Simulation summary

## Cd2HgZnS4 [Amm2, No. 38]
Stillinger-Weber (force field) results
transverse sound velocity v_t of the polycrystalline aggregate: 2.456 km/s
Θ_D (elastic): 284.3 K

## ordered Zn0.5Cd0.5O [P4/mmm, No. 123]
DFT (PBE) results
transverse sound velocity v_t of the polycrystalline aggregate: 2.631 km/s
Θ_D (elastic): 382.7 K

## Al3PAs2 [P3m1, No. 156]
DFT (PBE) results
transverse sound velocity v_t of the polycrystalline aggregate: 3.622 km/s
Θ_D (elastic): 423.3 K

## AgPd3 [Pm-3m, No. 221]
EAM (force field) results
transverse sound velocity v_t of the polycrystalline aggregate: 1.917 km/s
Θ_D (elastic): 260.5 K

## Cd5HgS3TeSe2 [Pm, No. 6]
PET-OMAD-S+D3(BJ) (machine-learned potential) results
transverse sound velocity v_t of the polycrystalline aggregate: 1.539 km/s
Θ_D (elastic): 173.7 K

## Y2ScIn2N5 [Immm, No. 71]
MACE-MPA-0 (machine-learned potential) results
transverse sound velocity v_t of the polycrystalline aggregate: 3.974 km/s
Θ_D (elastic): 551.4 K

## Ba2SrCdFe2O6 [C2/m]
SevenNet-l3i5 (machine-learned potential) results
transverse sound velocity v_t of the polycrystalline aggregate: 2.777 km/s
Θ_D (elastic): 363.1 K

## Pt9Ga2Sn [P-3m1, No. 164]
PET-OMat-S (machine-learned potential) results
transverse sound velocity v_t of the polycrystalline aggregate: 1.850 km/s
Θ_D (elastic): 247.3 K

## ordered Sn0.125Si0.375Ge0.5 [P-43m, No. 215]
GFN1-xTB (tight binding) results
transverse sound velocity v_t of the polycrystalline aggregate: 2.736 km/s
Θ_D (elastic): 315.6 K

## MgZn4S3O2 [Imm2, No. 44]
MACE-MPA-0 (machine-learned potential) results
transverse sound velocity v_t of the polycrystalline aggregate: 2.838 km/s
Θ_D (elastic): 368.7 K

## Pd3Pt2NiSi2Ge [Pm, No. 6]
MACE-MPA-0 (machine-learned potential) results
transverse sound velocity v_t of the polycrystalline aggregate: 1.992 km/s
Θ_D (elastic): 275.6 K

## BaLiAgGeSe4 [I-4, No. 82]
r2SCAN+D3(BJ)-ATM results
transverse sound velocity v_t of the polycrystalline aggregate: 1.868 km/s
Θ_D (elastic): 210.2 K

## PdPt3S4 [Fmmm, No. 69]
r2SCAN meta-GGA results
transverse sound velocity v_t of the polycrystalline aggregate: 1.873 km/s
Θ_D (elastic): 237.4 K

## ordered LiSe0.5S0.5 [P63mc, No. 186]
PET-OMat-S (machine-learned potential) results
transverse sound velocity v_t of the polycrystalline aggregate: 2.346 km/s
Θ_D (elastic): 298.1 K

## CsRbNi2Cl6 [P-6m2, No. 187]
MACE-MPA-0+D3(BJ) (machine-learned potential) results
transverse sound velocity v_t of the polycrystalline aggregate: 1.778 km/s
Θ_D (elastic): 199.3 K

## YCoNi4 [Cmmm, No. 65]
MACE-MPA-0 (machine-learned potential) results
transverse sound velocity v_t of the polycrystalline aggregate: 3.007 km/s
Θ_D (elastic): 417.2 K

## HfNbTa4Si12 [I222, No. 23]
SevenNet-l3i5 (machine-learned potential) results
transverse sound velocity v_t of the polycrystalline aggregate: 3.219 km/s
Θ_D (elastic): 434.7 K

## SnSi7 [P-43m]
MACE-MPA-0 (machine-learned potential) results
transverse sound velocity v_t of the polycrystalline aggregate: 3.666 km/s
Θ_D (elastic): 433.1 K

## ScInAl2O6 [R3, No. 146]
MACE-MPA-0 (machine-learned potential) results
transverse sound velocity v_t of the polycrystalline aggregate: 4.333 km/s
Θ_D (elastic): 655.4 K

## CaCdZn2O4 [Amm2]
BLYP+D3 results
transverse sound velocity v_t of the polycrystalline aggregate: 1.801 km/s
Θ_D (elastic): 244.8 K

## Cu4Cd2Sn2Te7S [Cm, No. 8]
PET-OMAD-S (machine-learned potential) results
transverse sound velocity v_t of the polycrystalline aggregate: 1.709 km/s
Θ_D (elastic): 187.5 K

## Ba2Sn2HfZr3O12 [Cm, No. 8]
MACE-MPA-0+D3(BJ) (machine-learned potential) results
transverse sound velocity v_t of the polycrystalline aggregate: 3.244 km/s
Θ_D (elastic): 437.5 K

## Sc3Al2N5 [Immm]
DFT (PBE) results
transverse sound velocity v_t of the polycrystalline aggregate: 5.979 km/s
Θ_D (elastic): 903.9 K

## Pt4Bi7Sb [R3, No. 146]
PET-OMat-S (machine-learned potential) results
transverse sound velocity v_t of the polycrystalline aggregate: 1.347 km/s
Θ_D (elastic): 152.1 K

## TiCo6Si3Ge3 [P3m1, No. 156]
PET-OMat-S (machine-learned potential) results
transverse sound velocity v_t of the polycrystalline aggregate: 3.933 km/s
Θ_D (elastic): 562.1 K

## CdHg2Zn5S8 [Pm, No. 6]
Stillinger-Weber (force field) results
transverse sound velocity v_t of the polycrystalline aggregate: 2.423 km/s
Θ_D (elastic): 290.4 K

## MgZnHf2O6 [R3, No. 146]
DFT (PBE) results
transverse sound velocity v_t of the polycrystalline aggregate: 3.300 km/s
Θ_D (elastic): 482.0 K

## magnesium metasilicate [C2/m, No. 12]
DFT (PBEsol) results
transverse sound velocity v_t of the polycrystalline aggregate: 5.047 km/s
Θ_D (elastic): 772.9 K
measured: MgSiO3 (Pbca): Debye temperature = 732 K (single crystal, from elastic constants, mean sound speed from measured single-crystal elastic constants); MgSiO3 (Pnma): transverse speed of sound = 6.49 km/s (polycrystal, Brillouin scattering)

## ordered Mg0.75Zn0.25Se [P-43m, No. 215]
PET-MAD-S 1.6 (machine-learned potential) results
transverse sound velocity v_t of the polycrystalline aggregate: 2.321 km/s
Θ_D (elastic): 263.5 K

## ordered In0.25Ga0.75N [P-43m, No. 215]
GFN1-xTB (tight binding) results
transverse sound velocity v_t of the polycrystalline aggregate: 2.817 km/s
Θ_D (elastic): 390.0 K

## MgZnAl4O8 [F-43m]
MACE-MPA-0 (machine-learned potential) results
transverse sound velocity v_t of the polycrystalline aggregate: 4.991 km/s
Θ_D (elastic): 775.5 K

## Ti5NiBPbSi [Pm]
MACE-MPA-0 (machine-learned potential) results
transverse sound velocity v_t of the polycrystalline aggregate: 3.218 km/s
Θ_D (elastic): 430.9 K